Computed values

A15 Cr3Pt
functional: HSE06
remark: doubtful: a missing or small moment may come from starting with too little spin, or none
atomic volume: 12.2 Å³ per atom
experiment: volume 13.03 Å³/atom (diffraction)

InGaPSb (P2221, #17), +3% biaxial strain in the (001) plane
functional: r2SCAN
longest Sb–X distance (X = first-shell neighbor): 2.787 Å
strain component in the direction normal to (001): -2.942 %

Mg2TeO5 (Cmcm, #63)
functional: PBEsol
heat of formation: -1.99 eV per atom

H4MnAs3NS6 (R3, #146), +2.25% biaxial strain in the (0001) plane, other dimensions held
functional: HSE06
largest single-site spin moment (m_max): 4.573 Bohr magnetons
total energy per atom referenced to zero strain: 3.551 meV atom⁻¹
average in-plane stress (σxx + σyy)/2 (tensile > 0): 1.251 GPa

FeSi2 (Cmce), -3% biaxial strain in the (010) plane
functional: mTASK
me*: 3.67 mₑ

SrFeCr2O8 (P-3m1, #164), +2% uniaxial strain along [11-20]
functional: r2SCAN
average transverse strain: -0.768 %

36H-SiC, +0.5% biaxial strain in the (0001) plane
functional: PET-OMAD-S+D3(BJ) (machine-learned potential)
total energy per atom referenced to zero strain: 0.929 meV atom⁻¹
average in-plane stress (σxx + σyy)/2 (tensile > 0): 2.894 GPa

BaNi3O4 (Cmmm, #65)
functional: PET-OMat-S (machine-learned potential)
remark: not the ground state; without LO-TO splitting
highest-frequency Γ mode without LO–TO splitting: 636 cm⁻¹

Zn2In2GaGe (P-1, #2), P-1 order with 67% unlike pairs
functional: PET-OMAD-S (machine-learned potential)
bulk modulus: 56 GPa

Nb3Au4 (I4/mmm, #139)
functional: r2SCAN
density of states within about 0.2 eV of the Fermi energy: 0.720 states/eV per atom

KRbSn2O3 (R-3m, #166)
functional: r2SCAN
heat of formation: -1.60 eV per atom

TiVRh (P2/c), -1.5% biaxial strain in the (001) plane
functional: HSE06
atomic volume: 14.1 Å³ per atom

Fe2Mn (C2/m), -1.5% uniaxial strain along [010]
functional: HSE03
calculated band-gap energy: 0.00 eV

InGa2Al3P6 (R3, #146)
functional: HSE06
calculated direct band gap: 2.517 eV

Nb3Mo13 (Amm2), -2.4% biaxial strain in the (001) plane
functional: r2SCAN
unit-cell edge length a: 8.749 Å
b-axis lattice constant: 6.205 Å
unit-cell parameter c: 9.208 Å
density ρ: 10.14 g cm⁻³
average nearest-neighbor distance: 2.672 Å
shortest Nb–X distance (X in the first shell): 2.685 Å

NiAlF6 (R-3, #148)
functional: PET-OMat-S (machine-learned potential)
softest optical mode frequency at q = 0 (negative if unstable): 138.1 cm⁻¹

Se (C2221), -1% uniaxial strain along [010]
functional: HSE12
me*: 0.69 mₑ

Ag3Zn (Fm-3m)
functional: PET-OMAD-S (machine-learned potential)
heat of formation: -0.01 eV per atom

KCeRu2O6 (P4/mmm, #123)
functional: LAK
remark: doubtful: the cells may be in different spin or electronic states, so their differences needn't come from the stated change
density of states within about 0.2 eV of the Fermi energy: 0.699 states/eV per atom

La4TiPS2 (P2/m, #10)
functional: r2SCAN
remark: doubtful
largest single-site spin moment (m_max): 2.151 Bohr magnetons

Ti4AlC2Te (P-6m2, #187)
functional: r2SCAN
atomic volume: 14.6 Å³ per atom

K4Na2SbBi (P-6m2, #187), -2.4% uniaxial strain along [1-100]
functional: HSE06
unit-cell edge length a: 5.582 Å
unit-cell parameter c: 11.19 Å
density ρ: 2.889 g cm⁻³
average nearest-neighbor distance: 3.425 Å
shortest Na–X distance (X in the first shell): 3.190 Å
longest Na–X distance (X = first-shell neighbor): 3.276 Å

Pb3SnSe3Te (Amm2), -3% biaxial strain in the (001) plane
functional: PET-MAD-S 1.6 (machine-learned potential)
total energy per atom referenced to zero strain: 14.09 meV atom⁻¹
average in-plane stress (σxx + σyy)/2 (tensile > 0): -2.538 GPa

MnAu5Ag2 (I4/mmm, #139)
functional: vdW-DF-C09
magnetization M: 0.54 Bohr magnetons per atom